Computed values

[HSEsol] sulvanite-type Cu3TaSe4 (space group P-43m) (remark: without LO-TO splitting): highest zone-center phonon frequency = 290 cm⁻¹
[r2SCAN+rVV10] monoclinic Na2O4SiZn (space group Pc, No. 7) (remark: without LO-TO splitting): highest zone-center phonon frequency = 963 cm⁻¹
[r2SCANh] orthorhombic O7Sn2Sr3 (space group Cmc2_1, No. 36) (remark: without LO-TO splitting): highest zone-center phonon frequency = 777 cm⁻¹
[r2SCAN+D4] monoclinic Cd(C5H3O2N2)(N3) (space group P2_1/c, No. 14) (remark: without LO-TO splitting): highest zone-center phonon frequency = 3205 cm⁻¹
[DFT-r2SCAN] Cd2Ta2O7 (space group Fd-3m) (remark: without LO-TO splitting): highest zone-center phonon frequency = 921 cm⁻¹
[r2SCANh] Ca4Ta2O9 (space group P-3c1) (remark: without LO-TO splitting): highest zone-center phonon frequency = 788 cm⁻¹
[r2SCAN+U] monoclinic BaGdKMo3O12 (space group C2, No. 5) (remark: without LO-TO splitting): highest zone-center phonon frequency = 941 cm⁻¹
[r2SCAN+U] KCaV2F9 (space group C2221) (remark: without LO-TO splitting): highest zone-center phonon frequency = 651 cm⁻¹
[PBE0] trigonal F6Li2Pb (space group P-31m, No. 162) (remark: without LO-TO splitting): highest zone-center phonon frequency = 531 cm⁻¹
[r2SCAN+U] triclinic Cu3MgO14V4 (space group P1, No. 1) (remark: without LO-TO splitting): highest zone-center phonon frequency = 992 cm⁻¹
[PBE0] rhombohedral Br6CaHf (space group R-3, No. 148) (remark: without LO-TO splitting): highest zone-center phonon frequency = 206 cm⁻¹
[r2SCANh] monoclinic B3Bi2K3O9 (space group P2_1/c, No. 14) (remark: without LO-TO splitting): highest zone-center phonon frequency = 1353 cm⁻¹
[DFT-PBEsol] Mg2(BO3)F (space group Pnma) (remark: without LO-TO splitting): highest zone-center phonon frequency = 1407 cm⁻¹
[DFT-r2SCAN] tetragonal Ni2O8PbV2 (space group I4_1cd, No. 110) (remark: without LO-TO splitting): highest zone-center phonon frequency = 890 cm⁻¹
[r2SCANh] MgBeSn2P4 (space group I-4) (remark: without LO-TO splitting): highest zone-center phonon frequency = 525 cm⁻¹
[DFT-PBEsol] Mg6SiO8 (space group Fm-3m) (remark: without LO-TO splitting): highest zone-center phonon frequency = 646 cm⁻¹
[r2SCANh] monoclinic O5Pb3Ti (space group P2_1, No. 4) (remark: without LO-TO splitting): highest zone-center phonon frequency = 782 cm⁻¹
[r2SCAN+rVV10] orthorhombic AsGeSe (space group Pnna, No. 52) (remark: without LO-TO splitting): highest zone-center phonon frequency = 323 cm⁻¹
[r2SCAN0] monoclinic F7YZr (space group P2_1, No. 4) (remark: without LO-TO splitting): highest zone-center phonon frequency = 651 cm⁻¹
[DFT-r2SCAN] rhombohedral Ga7Li2 (space group R3m, No. 160) (remark: without LO-TO splitting): highest zone-center phonon frequency = 320 cm⁻¹
[r2SCAN+rVV10] tetradymite Bi2STe2 (remark: without LO-TO splitting): highest zone-center phonon frequency = 203 cm⁻¹
[DFT-r2SCAN] rhombohedral MnO3Zr (space group R3c, No. 161) (remark: without LO-TO splitting): highest zone-center phonon frequency = 729 cm⁻¹
[r2SCAN+U] brunogeierite (Fe2GeO4) (remark: without LO-TO splitting): highest zone-center phonon frequency = 739 cm⁻¹ [experiment: highest zone-centre phonon 756 cm⁻¹ (Raman)]
[r2SCANh] tetragonal Ag2BInSe4 (space group I-4, No. 82) (remark: without LO-TO splitting): highest zone-center phonon frequency = 544 cm⁻¹